{"formula": "YTaO4", "sg": "No. 4", "experimental value": "YTaO4 (phase not stated): optical gap 5.1 eV (undoped, absorption and luminescence spectra)", "xc": "mBJ", "calculated electronic band gap [eV]": 4.52}
{"formula": "MoPAs", "sg": "No. 8", "xc": "rSCAN", "electronic density of states near the Fermi level (within about 0.2 eV) [states/eV per atom]": 0.268}
{"formula": "Ti3SSe5", "sg": "No. 156", "xc": "DFT-PBE", "remark": "doubtful: it includes the strain energy of another functional's geometry", "formation energy from the elements [eV/atom]": -1.14}
{"formula": "SnVS2Se2", "case": "isolated sheet, cell parameters taken from SnHfS2Se2", "xc": "DFT-PBEsol", "total magnetic moment per atom [μB per atom]": 0.10}
{"formula": "CoIr2NiSi4", "sg": "Pm", "case": "at 8 GPa", "xc": "DFT-PBE", "longest Si bond length in the first coordination shell [Å]": 2.722, "ΔV/V0 [%]": -3.790}
{"formula": "FePd9", "sg": "No. 187", "xc": "PET-OMat-S (machine-learned potential)", "volume [A^3/atom]": 15.1}
{"formula": "ordered In0.5Ga1.5O3", "sg": "No. 8", "experimental value": "In0.5Ga1.5O3 (alloy): band gap 4.55 eV (film)", "xc": "HSE06@PBE", "calculated electronic band gap [eV]": 3.30}
{"formula": "Hf2ZrSe6", "sg": "No. 164", "case": "biaxially strained by -2.4% in the (0001) plane", "xc": "PBE0", "remark": "doubtful: the step to a band edge, which was taken from another method's bands, may not hold here", "calculated electronic band gap [eV]": 1.10}
{"formula": "GeBiInTe4", "sg": "No. 119", "xc": "AM05", "volume [A^3/atom]": 31.1}
{"formula": "cubic BaZrO3", "sg": "No. 221", "xc": "PET-OMat-S (machine-learned potential)", "bulk modulus K [GPa]": 148}
{"formula": "MgZnIn4O8", "sg": "F-43m", "xc": "DFT-PBE", "remark": "doubtful", "hole eff. mass (directional harmonic avg.) [m_e]": 1.671}
{"formula": "ordered W0.5Mo0.5O3", "sg": "No. 74", "xc": "MACE-MPA-0 (machine-learned potential)", "volume [A^3/atom]": 14.6}
{"formula": "ordered MoS1.5Se0.5", "sg": "No. 156", "experimental value": "MoS1.5Se0.5 (alloy, P63/mmc): optical gap 1.79 eV (1 layer, photoluminescence)", "xc": "rev-vdW-DF2", "calculated electronic band gap [eV]": 0.66}
{"formula": "HfSi4CGe4", "sg": "No. 160", "xc": "AM05", "volume [A^3/atom]": 19.1}
{"formula": "ordered Cd0.5Zn0.5Se", "sg": "No. 122", "xc": "DFT (r2SCAN)", "volume [A^3/atom]": 25.5}
{"formula": "CaF2-type NiSi2", "case": "-1.6% strain applied along the [001] axis", "xc": "DFT (LDA)", "lowest optical phonon frequency at Γ (imaginary shown as negative) [1/cm]": 311.9}
{"formula": "Ga4ScAlN6", "sg": "No. 8", "case": "-1.2% strain applied along the [001] axis", "xc": "DFT (r2SCAN)", "unit cell dimension a [Å]": 11.82, "b-axis length [Å]": 3.230, "cell parameter along the c axis [Å]": 7.540, "D_calc [g/cm3]": 5.174, "mean distance to the closest neighbouring atom [Å]": 1.934, "shortest Al–neighbor distance in the first coordination shell [Å]": 1.872}
{"formula": "RbCdSb", "sg": "No. 129", "case": "biaxially strained by +2.4% in the (001) plane", "xc": "DFT (LDA)", "volume [A^3/atom]": 32.5}
{"formula": "ordered In0.125Ga0.875Te0.375Se0.625", "sg": "No. 156", "xc": "PBE+D3(BJ)", "remark": "doubtful: the gap is so narrow that the bands may be inverted", "electron band mass [m_e]": 0.07}
{"formula": "NaNbO3", "sg": "R3c", "case": "-1.5% uniaxial strain along [0001]", "xc": "DFT-PBE", "mean lateral strain ε_lat [%]": 0.336}
{"formula": "GeSi4C5", "sg": "I-4m2", "case": "+1.6% biaxial strain in the (001) plane", "xc": "DFT-PBE", "remark": "doubtful", "hole eff. mass (directional harmonic avg.) [m_e]": 0.545}
{"formula": "Sr2TiSnO6", "sg": "No. 87", "case": "cell parameters taken from Sr2ZrSnO6", "xc": "PBEsol0", "calculated electronic band gap [eV]": 4.52}
{"formula": "InAl4GaN6", "sg": "No. 156", "xc": "DFT-PBEsol", "hole eff. mass (directional harmonic avg.) [m_e]": 0.756}
{"formula": "WSn3Te8", "sg": "No. 187", "xc": "rVV10", "volume [A^3/atom]": 31.3}